Formula & Symmetry & Theory & Spin moment of Cr [μB] & observed \\
\hline
chromium germanium carbide MAX phase & - & HSE06 hybrid DFT & 2.37 & - \\
C15 ZrCr2 & Fd-3m & DFT (PBEsol) & 0.00 & - \\
delafossite PdCrO2 & - & r²SCAN+D4 & 2.37 & ordered moment = 2.2 μB (delafossite, single crystal, for Cr, 2 K, single-crystal neutron diffraction) \\
hexagonal chromium monohydride & - & rVV10 & 0.00 & - \\